First-principles data

| crystal | symmetry | case | theory | remark | result | expt. |
|---|---|---|---|---|---|---|
| Sr2CdTeO6 | C2/m | (0 1 0)-oriented surface, d_slab = 11.5 Å | HSEsol | - | calculated bandgap 2.87 eV | bulk Sr2CdTeO6 (P21/c): band gap = 3.8 eV (powder, diffuse reflectance) |
| tetragonal WO3 | P4/ncc | lutetium substitutional on tungsten, 1 of 8 replaced | PBEsol+SOC | doubtful: the moment doesn't fit the electron count, so bands are partly filled on this k-mesh | total spin magnetic moment of the cell 1.973 μB; largest single-site spin moment (m_max) 0.905 μB; largest magnitude of the atomic orbital moment μL 0.013 μB | - |